Within PBEsol, a neutral vacant As site (Va_As) (site 3 of 3) in ordered In₀.₂Ga₀.₈As [I4̄m2] (simulation box of 30 atoms) is found to have a calculated widest gap near the Fermi level of 0.513 eV and a calculated gap between filled and empty levels of 0.000 eV. Experimentally, In0.2Ga0.8As (alloy, F-43m) has a band gap of 1.13 eV (film, 300 K, direct; epitaxial single crystal on (100) GaAs, n = 1e17-1e18 cm-3, electroreflectance).
Within r2SCAN, Mg₂Cd₃ZnSe₆ [Cm] is found to have a calculated widest gap near the Fermi level of 1.781 eV and a calculated gap between filled and empty levels of 1.781 eV.
Neutral Zn on the Hg site (Zn_Hg) in ordered Hg₀.₄Zn₀.₆S₀.₈Se₀.₂ [I4̄m2] (simulation box of 30 atoms) was studied in PBEsol, where its calculated widest gap near the Fermi level equals 0.701 eV and its calculated gap between filled and empty levels equals 0.701 eV.
SrTe2 [Pnma] was studied in HSE06, where its calculated widest gap near the Fermi level equals 0.923 eV and its calculated gap between filled and empty levels equals 0.923 eV.
A neutral Al self-interstitial (Alᵢ) in ordered Sc₀.₅Al₀.₅N [Pmc2₁] (simulation box of 32 atoms) was studied in RS-DDH (remark: doubtful: the moment doesn't fit the electron count, so bands are partly filled on this k-mesh), where its calculated widest gap near the Fermi level equals 2.031 eV, its calculated gap between filled and empty levels equals 0.000 eV, its net spin moment of the cell equals 1.25 μB and its largest spin moment on one atom equals 0.086 μB.
A Ba substitutional on K (Ba_K) in KICl₂ [P6₃/mmc] (substitution level 1/8) was studied in HSE06, where its calculated widest gap near the Fermi level equals 2.737 eV and its calculated gap between filled and empty levels equals 0.000 eV.
Within r2SCAN, a neutral Rb vacancy in RbTlS [C2/m] (36-atom cell) is found to have a calculated widest gap near the Fermi level of 1.904 eV and a calculated gap between filled and empty levels of 0.000 eV.
A neutral Sb-on-Bi antisite (site 3 of 3) in ScBi3Sb2Te9 [P3m1] (45-atom cell) was studied in HSE06+D3(BJ), where its calculated widest gap near the Fermi level equals 0.702 eV and its calculated gap between filled and empty levels equals 0.702 eV.
Neutral Al on the Sc site (Al_Sc) (site 2 of 2) in YSc₄AlN₆ [P2/m] (simulation box of 24 atoms) was studied in LDA, where its calculated widest gap near the Fermi level equals 0.549 eV and its calculated gap between filled and empty levels equals 0.549 eV.
Within BEEF-vdW, TiS₃ [P2₁/m] is found to have a calculated widest gap near the Fermi level of 0.347 eV and a calculated gap between filled and empty levels of 0.347 eV. When TiS3 (P21/m) is measured, the band gap is 1.3 eV.
Within HSE06, ordered In₀.₆Al₀.₄P [Cm] is found to have a calculated widest gap near the Fermi level of 2.178 eV and a calculated gap between filled and empty levels of 2.178 eV. When In0.6Al0.4P (alloy, P63mc) is measured, the band gap is 2.23 eV (nanostructure, 300 K, photoluminescence).
Neutral Sc on the Y site (Sc_Y) (site 2 of 2) in YScInN₃ [C2] (simulation box of 48 atoms) was studied in DD-r2SCANH, where its calculated widest gap near the Fermi level equals 2.728 eV and its calculated gap between filled and empty levels equals 2.728 eV.
Within optPBE-vdW, an As substitutional on Si (As_Si) (site 2 of 5) in ordered Ge₀.₁₂₅Si₀.₈₇₅ [Pmm2] (substitution level 1/28) is found to have a calculated widest gap near the Fermi level of 0.358 eV and a calculated gap between filled and empty levels of 0.000 eV.
Neutral Te on the Ga site (Te_Ga) (site 6 of 8) in ordered GaTe₀.₁₂₅Se₀.₆₂₅S₀.₂₅ [P1] (simulation box of 32 atoms) was studied in HSE06+D3(BJ), where its calculated widest gap near the Fermi level equals 0.823 eV, its calculated gap between filled and empty levels equals 0.823 eV, its net spin moment of the cell equals 1 μB and its largest spin moment on one atom equals 0.333 μB.
A Bi substitutional on Ge (Bi_Ge) in SrInGeH [P3m1] (substitution level 1/9) was studied in HSE06, where its calculated widest gap near the Fermi level equals 0.842 eV and its calculated gap between filled and empty levels equals 0.000 eV.
A P substitutional on Al (P_Al) in chalcopyrite CuAlS₂ (substitution level 1/8) was studied in HSE06, where its calculated widest gap near the Fermi level equals 1.910 eV and its calculated gap between filled and empty levels equals 1.910 eV. In experiments on undoped CuAlS2 (chalcopyrite, I-42d), the band gap is 3.5 eV (direct).
Within DD-r2SCANH, Pb substituting for Na (site 2 of 2) in Na2CdTiO4 [I-4] (10% Pb) is found to have a calculated widest gap near the Fermi level of 3.163 eV, a calculated gap between filled and empty levels of 2.190 eV, a net spin moment of the cell of 1 μB and a largest spin moment on one atom of 0.166 μB.
Cs₃IrO₄ [I4/mmm] was studied in r2SCAN+D3(BJ)-ATM, where its calculated widest gap near the Fermi level equals 0.621 eV and its calculated gap between filled and empty levels equals 0.429 eV.
A S substitutional on Se (S_Se) (site 1 of 3) in a sheet of ordered WSe₁.₅Te₀.₅ (x_S = 8.33%) was studied in HSE06, where its calculated widest gap near the Fermi level equals 0.307 eV and its calculated gap between filled and empty levels equals 0.307 eV.
Mg₁₂CSe₁₁ [R3] (well-separated dopants) was studied in optB88-vdW, where its calculated widest gap near the Fermi level equals 1.805 eV and its calculated gap between filled and empty levels equals 0.000 eV.
Neutral interstitial Cu (Cuᵢ) in K₄CdBr₆ [R3̄c] (simulation box of 44 atoms) was studied in LDA (remark: doubtful: the moment doesn't fit the electron count, so bands are partly filled on this k-mesh), where its calculated widest gap near the Fermi level equals 1.895 eV and its calculated gap between filled and empty levels equals 0.000 eV.
Within PBEsol, an Au substitutional on Pt (Au_Pt) in Cs₃PtH₅ [P4/mbm] (substitution level 1/4) is found to have a calculated widest gap near the Fermi level of 1.476 eV and a calculated gap between filled and empty levels of 0.000 eV.
ordered ZnIn₀.₅Al₁.₅O₄ [R3̄m] was studied in HSE06, where its calculated widest gap near the Fermi level equals 4.593 eV and its calculated gap between filled and empty levels equals 4.593 eV.
Within HSE06, a Ba substitutional on Cs (Ba_Cs) in Cs₂PtF₄Cl₂ [I4/mmm] (substitution level 1/8) is found to have a calculated widest gap near the Fermi level of 2.837 eV, a calculated gap between filled and empty levels of 0.000 eV, a net spin moment of the cell of 1 μB and a largest spin moment on one atom of 0.152 μB.
Within HSE06, YSc₃Al₄N₈ [Cm] is found to have a calculated widest gap near the Fermi level of 2.008 eV and a calculated gap between filled and empty levels of 2.008 eV.
Within r2SCAN+SOC, an Y substitutional on La (Y_La) in pyrochlore La₂Sn₂O₇ (substitution level 1/8) is found to have a calculated widest gap near the Fermi level of 3.532 eV and a calculated gap between filled and empty levels of 3.532 eV. Experiment gives undoped La2Sn2O7 (pyrochlore, Fd-3m) a band gap of 4.3 eV.
Within GW (G0W0 from r2SCAN), S substituting for Se in zinc-blende MgSe [F-43m] (1 in 27) is found to have a calculated widest gap near the Fermi level of 4.220 eV and a calculated gap between filled and empty levels of 4.220 eV. In the lab, undoped MgSe (zincblende, F-43m) shows a band gap of 4.0 eV.
Within PBEsol, ScIn₄AlN₆ [C2] is found to have a calculated widest gap near the Fermi level of 1.031 eV and a calculated gap between filled and empty levels of 1.031 eV.
Neutral Ti on the Si site (Ti_Si) in TiSiO₄ [F4̄3m] (simulation box of 24 atoms) was studied in B3LYP, where its calculated widest gap near the Fermi level equals 5.888 eV and its calculated gap between filled and empty levels equals 5.888 eV.
Within r2SCAN, Ga₆AlAs₄Sb₃ [P1] is found to have a calculated widest gap near the Fermi level of 0.661 eV and a calculated gap between filled and empty levels of 0.661 eV.
Within TASK, C substituting for N (site 6 of 8) in ZnN6 [C2] (8.33% C) is found to have a calculated widest gap near the Fermi level of 3.027 eV and a calculated gap between filled and empty levels of 1.508 eV.
Cs₂UO₄ [Cmmm] was studied in PBE0, where its calculated widest gap near the Fermi level equals 4.683 eV and its calculated gap between filled and empty levels equals 4.683 eV.